First-principles data

PBEsol run on Ba3GaO4F (space group I4/mcm) finished: formation energy per atom = -2.8 eV atom⁻¹
r2SCAN run on fluorite-type lanthanum dihydride finished: electrical resistivity at 300 K = 22 μΩ-cm [experiment: resistivity 30 μΩ cm (295 K)]
r2SCAN run on V-W compound V3W5 (space group Im-3m), on the lattice of Nb3W5 finished: λ = 0.269, average distance an electron travels between collisions at 300 K = 11.42 nm
HSE06 run on niobium chromium carbide NbCr3C4 (space group Pm-3m) finished: Poisson's ratio (Voigt–Reuss–Hill average) = 0.247, vL (polycrystal) = 8.626 km s⁻¹, transverse wave speed cT in a polycrystalline solid = 4.997 km s⁻¹, Debye temperature derived from elastic moduli = 773.4 K
HISS run on CuGa3Sb2Te2 (space group P-4m2) finished: calculated direct band gap = 1.008 eV, directionally averaged hole effective mass (harmonic mean) = 0.159 m₀
PET-MAD-S 1.6 (machine-learned potential) run on wurtzite InN (space group P63mc), -1.6% uniaxial strain along [11-20] finished: min. optical phonon freq. at Γ (imag. as negative) = 84.72 cm-1
AM05 run on Ta-Ti-Ir compound Ta2Ti3Ir (space group R-3m) finished: electronic DOS in a window of about ±0.4 eV centered on the Fermi energy = 0.837 states/eV per atom
HSE06 run on yttrium scandium indium nitride YScIn2N4 (space group P2/m) finished: calculated direct band gap = 3.175 eV
PBEsol run on IrCu (space group R-3m) finished: electronic DOS in a window of about ±0.2 eV centered on the Fermi energy = 1.124 states/eV per atom, avg. Fermi velocity vF = 3.791 10⁵ m/s, Voigt–Reuss–Hill shear modulus = 110.0 GPa, Young's modulus (Voigt–Reuss–Hill average) = 291.0 GPa, second-order elastic constant C11 = 482.0 GPa, second-order elastic constant C12 = 210.0 GPa
r2SCAN run on Mg2Zn2S3Se (space group Cmm2) finished: formation energy per atom = -1.3 eV atom⁻¹
HSE06 run on Cd3InGa2P3Se3 (space group Cm) finished: calculated band gap = 1.4 eV
r2SCAN+rVV10 run on 2H-vanadium diselenide finished: ρ = 5.606 g/cm3, mean NN distance = 2.492 angstrom, cell parameter a = 3.333 angstrom, lattice parameter c = 12.86 angstrom, mean distance between the selenium site and the 3 closest atoms = 2.492 angstrom
PBEsol run on barium strontium beryllium arsenide BaSrBeAs2 (space group Cmc21) finished: min. optical phonon freq. at Γ (imag. as negative) = 48.23 cm-1
HSE06 run on rubidium indium molybdate (RbInMo2O8) (space group P-3m1) finished: calculated band gap = 5.8 eV
r2SCAN run on HgGa4P4S (space group R3m) finished: formation energy per atom = -0.5 eV atom⁻¹
HSE06 run on zirconium niobium antimonide ZrNbSb (space group I4/mmm), -2% biaxial strain in the (100) plane finished: electronic DOS in a window of about ±0.2 eV centered on the Fermi energy = 0.409 states/eV per atom, strain energy per atom = 6.185 meV/atom, mean in-plane stress (negative in compression) = -2.713 GPa
r2SCAN run on cesium calcium thorium selenide Cs2CaThSe4 (space group P2/m) finished: ρ = 5.106 g/cm3, mean NN distance = 3.106 angstrom, cell parameter a = 7.530 angstrom, unit-cell parameter b = 4.409 angstrom, lattice parameter c = 8.742 angstrom, angle between the a and c axes of the conventional cell = 106.9 deg
r2SCAN+SOC run on W2Ti2S7Se (space group P3m1), +3% biaxial strain in the (0001) plane, other dimensions held finished: electronic DOS in a window of about ±0.4 eV centered on the Fermi energy = 0.304 states/eV per atom
PBEsol run on scandium gallium oxide ScGa3O6 (space group P-6m2) finished: formation energy per atom = -2.2 eV atom⁻¹
WC run on Sc-Ru-Pt compound Sc2RuPt (space group P4/mmm) (remark: doubtful) finished: avg. Fermi velocity vF = 5.048 10⁵ m/s
PET-MAD-S 1.6 (machine-learned potential) run on Ba-Ru-Rh-Sn compound Ba2RuRhSn2 (space group P-4m2) (remark: without LO-TO splitting) finished: highest phonon wavenumber at q = 0 (without LO–TO splitting) = 192 cm-1
PBEsol run on BeZn3S3Te (space group P3m1) finished: min. optical phonon freq. at Γ (imag. as negative) = 38.20 cm-1
PET-OMat-S (machine-learned potential) run on Cu-Ag-In compound CuAg4In3 (space group P-6m2) finished: min. optical phonon freq. at Γ (imag. as negative) = 13.59 cm-1
MACE-MPA-0 (machine-learned potential) run on Cs2Rb2TlBr5 (space group C2) finished: cell volume per atom = 45 Å³ per atom